First-principles data

filled skutterudite LaOs4Sb12, pressurized to 2 GPa by LDA -> calculated band gap 0.00 eV; vs observed: LaOs4Sb12 (Im-3) at ambient pressure: band gap 0 eV (a metal, no gap)
Hf2Ti3TaN6 in Cm, No. 8 by PBEsol -> average volume per atom 10.3 A^3/atom
niningerite (MgS), (111) plane strained biaxially by +2.25%, remaining dimensions unchanged by PET-OMat-S (machine-learned potential) -> E_strained − E_unstrained 9.743 meV per atom, average in-plane normal stress (+ tensile, − compressive) 3.785 GPa
GeP2Te4 in I-4m2, No. 119, pressurized to 4 GPa by MACE-MPA-0 (machine-learned potential) -> average volume per atom 24.6 A^3/atom
AuCo2Sn in P-6m2, No. 187, non-spin-polarized by PBEsol -> unit-cell parameter a 3.917 Å, unit-cell edge length c 4.779 Å, D_calc 11.34 g/cm³, average nearest-neighbor distance 2.437 Å
Sr2ZrTiO6 in P4/mmm by HSEsol -> calculated band gap 3.29 eV
SnGeSe2 in Pm, No. 6, shear strain of +2.4% between the [001] and [010] directions by PBEsol -> E_strained − E_unstrained 0.573 meV per atom, tangential stress 0.305 GPa
TiMoRu2 in P4/mmm, No. 123 by AM05 -> E_form -0.26 eV/atom